When intermetallic CoCuAuNi2 (P4mm, No. 99) ((1,1) superlattice) is calculated with r²SCAN, the energy of formation is 0.13 eV/atom.
When the silver aluminum iron sulfide Ag2AlFeS4 (I-4, No. 82) is calculated with SevenNet-l3i5 (machine-learned potential), the volume is 21.9 Å³/atom.
When Sr2MgZnP2F2 (P-4m2) (1 + 1 superlattice) is calculated with mBJ, the mean electron mass is 0.47 m_e.
We ran HSE06 on CuLiSiS3 (P1, No. 1) ((2,2) superlattice) and found that its calculated band gap is 2.88 eV.
We ran LDA on scheelite-type zirconium germanate and found that its volume is 10.2 Å³/atom. In the lab, ZrGeO4 (I41/a) shows a volume of 10.41 Å³/atom (diffraction).
We ran r²SCAN on wurtzite cadmium telluride and found that its bulk modulus is 40 GPa. Measurements on CdTe (F-43m) find a bulk modulus of 42.9 GPa.
We ran PBEsol on Co2NiPtCu6 (Pm) and found that its energy of formation is 0.04 eV/atom.
When the rubidium copper carbide RbCuC2 (P4/mmm, No. 123) is calculated with HSE06, the calculated band gap is 3.03 eV.
When U2SOTe2 (P-4m2) (1 + 1 superlattice) is calculated with r2SCAN-L, the net moment is 0.67 μB/atom.
When CuDyOTe (P4/nmm, No. 129) is calculated with HSE06, the largest spin moment on one atom is 4.917 μB.
We ran PBEsol on the chromium boride Cr2B3 (Cmcm, No. 63) and found that its density of states within about 0.4 eV of the Fermi level is 0.659 states/eV per atom.
When intermetallic Ni3Cu (Imm2, No. 44) is calculated with PBEsol, the energy of formation is 0.04 eV/atom.
When ordered Pd2Te0.5S0.5 (P-6m2, No. 187) ((1,1) superlattice) is calculated with LDA, the energy of formation is -0.20 eV/atom.
We ran PBEsol on lithium metathioborate (LiBS2) (I-42d, No. 122) and found that its onset of strong absorption (10 per μm) is 4.354 eV, its reflectance at 589 nm is 19.99 %, its refractive index at 589 nm is 2.617, its extinction coefficient at 589 nm is 0.000, its refractive index at 193 nm is 2.935 and its extinction coefficient at 193 nm is 2.238.
We ran rSCAN on CuPdTe2Se2 (P2/m, No. 10) ((1,1) superlattice) (remark: doubtful: it includes the strain energy of another functional's geometry) and found that its energy of formation is -0.14 eV/atom.
When A15 niobium-germanium (Pm-3n, No. 223) is calculated with r²SCAN, the density of states within about 0.4 eV of the Fermi level is 1.064 states/eV per atom.
When intermetallic Mg2LaSmCu4 (P-6m2, No. 187) ((1,1) superlattice) is calculated with HSE06, the net moment is 0.79 μB/atom.
When TiTaCu (P4/nmm) is calculated with HSE06, the calculated band gap is 0.00 eV.
When CuAlBr4 (I-4) is calculated with HSE06, the calculated band gap is 4.18 eV. Measurements on CuAlBr4 (P-42c) find an optical gap of 4.39 eV (powder, diffuse reflectance onset).
When xenotime-type dysprosium arsenate is calculated with MACE-MPA-0 (machine-learned potential), the volume is 13.6 Å³/atom. In experiments on it, the volume is 13.10 Å³/atom (diffraction).
When SnGa2Al2Ca2Ge (Cmmm, No. 65) ((1,1) superlattice) is calculated with r2SCAN+D3(BJ), the density of states within about 0.4 eV of the Fermi level is 0.400 states/eV per atom.
We ran PET-OMAD-S (machine-learned potential) on Rb2InGaAs2H2 (P3m1) (1 + 1 superlattice) and found that its elastic Debye temperature is 231.1 K.
We ran HSE06 on Sc3Sb2Te (P-3m1, No. 164) and found that its energy of formation is -1.21 eV/atom.
We ran HSE06 on SnGe4C (Cm, No. 8) and found that its density of states within about 0.4 eV of the Fermi level is 0.073 states/eV per atom.